We ran DFT-PBEsol on tetragonal rutile stannic oxide (+1.5% biaxial strain in the (001) plane, other dimensions held) and found that its electron effective mass is 0.16 electron masses. When unstrained SnO2 (P42/mnm) is measured, the electron mass is 0.3 m_e (density-of-states).

We ran DFT-r2SCAN on HfRh3 (Pm-3m) and found that its electron-phonon coupling constant λ is 0.373 and its electrons' mean free path at 300 K is 7.941 nm.

We ran PBEsol0 on TiPtSi (F-43m) and found that its calculated smallest direct gap is 3.508 eV.

When B2 ruthenium aluminide is calculated with DFT-r2SCAN, the electron-phonon coupling constant λ is 0.389 and the electrons' mean free path at 300 K is 8.758 nm.

We ran MS2 on cubic HfPt2Sn (Fm-3m, #225) and found that its density of states within about 0.2 eV of the Fermi level is 0.491 states/eV per atom and its mean Fermi velocity is 6.411 10⁵ m/s.

We ran DFT-HSE06 on rutile MgF2 (P42/mnm) (+2% uniaxial strain along [001], other dimensions held) and found that its calculated band gap is 9.16 eV. In experiments on unstrained MgF2 (P42/mnm), the optical gap is 11.8 eV (single crystal).

We ran AM05 on wurtzite zinc(II) oxide (+1% biaxial strain in the (0001) plane) and found that its hole mass (harmonic mean over directions) is 0.434 m_e, its energy relative to the unstrained cell is 1.342 meV/atom and its mean in-plane stress, positive in tension is 2.096 GPa. Experimentally, unstrained ZnO (P63mc) has a hole mass of 0.59 m_e (overall value).

We ran DFT-PBE on monoclinic ZrO2 (P21/c) (remark: doubtful) and found that its hole mass (harmonic mean over directions) is 2.570 m_e.

When Nb3Ir (Pm-3n) is calculated with CHGNet 0.3.0 (machine-learned potential), the lowest optical phonon at the zone centre (negative if imaginary) is 62.75 cm⁻¹.

We ran DFT-PBEsol on YGaN2 (P-4m2) and found that its lowest optical phonon at the zone centre (negative if imaginary) is 162.2 cm⁻¹, its mean electronic relative permittivity is 7.212 and its long-wavelength refractive index (mean over directions) is 2.686.

We ran DFT-PBEsol on FeB-type TiSi (Pnma) and found that its electron-phonon coupling constant λ is 0.113 and its electrons' mean free path at 300 K is 16.07 nm.

We ran PET-OMAD-S (machine-learned potential) on CsCl-type IrGa (Pm-3m, #221) and found that its volume is 13.8 Å³ per atom. As measured, IrGa (Pm-3m) has a volume of 13.55 Å³/atom (diffraction).

We ran DFT-PBEsol on hexagonal lutetium (Lu) (P6_3/mmc, #194) (-2% uniaxial strain along [0001]) and found that its density of states within about 0.2 eV of the Fermi level is 1.495 states/eV per atom, its mean Fermi velocity is 3.564 10⁵ m/s, its Drude plasma energy (mean over directions) is 4.553 eV, its Drude plasma energy (in the basal plane) is 3.835 eV, its Drude plasma energy (along c) is 5.724 eV and its resistivity times mean free path, ρλ (mean over directions) is 9.273 10⁻¹⁶ Ω m².

We ran vdW-DF-cx on zinc-blende cadmium selenide (F-43m, #216) (+0.8% biaxial strain in the (001) plane) and found that its volume is 28.9 Å³ per atom. In the lab, unstrained CdSe (P63mc) shows a volume of 28.05 Å³/atom (diffraction).

When hexagonal TiMoN2 (P-6m2, #187) is calculated with DFT-PBEsol, the formation energy is -1.21 eV per atom.

When rock-salt scandium mononitride (Fm-3m, #225) is calculated with CHGNet 0.3.0 (machine-learned potential), the volume is 11.6 Å³ per atom. Experimentally, ScN (Fm-3m) has a volume of 11.46 Å³/atom (diffraction).

When GaBP2 (R3m) (+1% biaxial strain in the (0001) plane) is calculated with PET-MAD-S 1.6+D3(BJ) (machine-learned potential), the volume is 15.8 Å³ per atom.

When monoclinic Mg3BiAs (C2/m, #12) is calculated with DFT-PBEsol, the mean distance from Bi to its 7 nearest neighbours is 2.944 Å and the mean distance from As to its 7 nearest neighbours is 2.849 Å.

We ran PET-OMAD-S (machine-learned potential) on cubic CaAuP (F-43m, #216) and found that its lowest optical phonon at the zone centre (negative if imaginary) is 97.37 cm⁻¹.

When hexagonal YPt5 (P6/mmm, #191) is calculated with PET-OMAD-S (machine-learned potential), the volume is 17.7 Å³ per atom.

We ran PET-OMAD-S (machine-learned potential) on trigonal HfMoC (P3m1, #156) and found that its lowest optical phonon at the zone centre (negative if imaginary) is 130.6 cm⁻¹.

We ran DFT-r2SCAN on In2Ni (I4/mcm) and found that its bulk modulus is 77 GPa.

We ran PET-OMat-S (machine-learned potential) on wurtzite ZnS (P63mc) (+2% biaxial strain in the (0001) plane) and found that its volume is 20.8 Å³ per atom. Measurements on unstrained ZnS (P63mc) find a volume of 19.81 Å³/atom (diffraction).

We ran DFT-r2SCAN on trigonal NbAlC2 (P3m1, #156) and found that its formation energy is -0.14 eV per atom.

When rock-salt MgSe (Fm-3m) is calculated with DFT-PBE, the electron effective mass is 0.28 electron masses.

When cubic rhenium trioxide (Pm-3m, #221) (-2% biaxial strain in the (111) plane) is calculated with SevenNet-0 (machine-learned potential), the volume is 13.4 Å³ per atom. Measurements on unstrained ReO3 (Pm-3m) find a volume of 13.02 Å³/atom (diffraction).

We ran r2SCAN+rVV10 on B1 lead(II) selenide (at 6 GPa) and found that its volume is 26.5 Å³ per atom. Experiment gives PbSe (Fm-3m) at ambient pressure a volume of 28.45 Å³/atom (120 K, diffraction).

We ran rev-vdW-DF2 on B2 cobalt aluminide (Pm-3m, #221) and found that its density of states within about 0.2 eV of the Fermi level is 0.436 states/eV per atom, its mean Fermi velocity is 3.147 10⁵ m/s, its Drude plasma energy (mean over directions) is 4.005 eV and its resistivity times mean free path, ρλ (mean over directions) is 17.14 10⁻¹⁶ Ω m².

When alpha-gallium (+1% uniaxial strain along [100]) is calculated with revPBE+D3(BJ), the volume is 19.4 Å³ per atom. Experiment gives unstrained Ga (Cmce) a volume of 19.59 Å³/atom (diffraction).

We ran GW (G₀W₀@PBE) on trigonal In2GaN3 (P-3m1, #164) and found that its calculated band gap is 0.95 eV.

We ran GFN1-xTB (tight binding) on beta1-trinickel silicide (at 3 GPa) and found that its volume is 12.1 Å³ per atom.

When B19 WIr (Pmma, #51) (-0.75% biaxial strain in the (001) plane) is calculated with DFT-r2SCAN, the volume is 14.7 Å³ per atom. In experiments on unstrained WIr (Pmma), the volume is 14.78 Å³/atom (diffraction).